Benchmark for K2NHS2O7 (P21/c)

Volume. Calculations give 14.97 Å³/atom with r2SCAN meta-GGA. In the lab it is 14.99 Å³/atom (diffraction).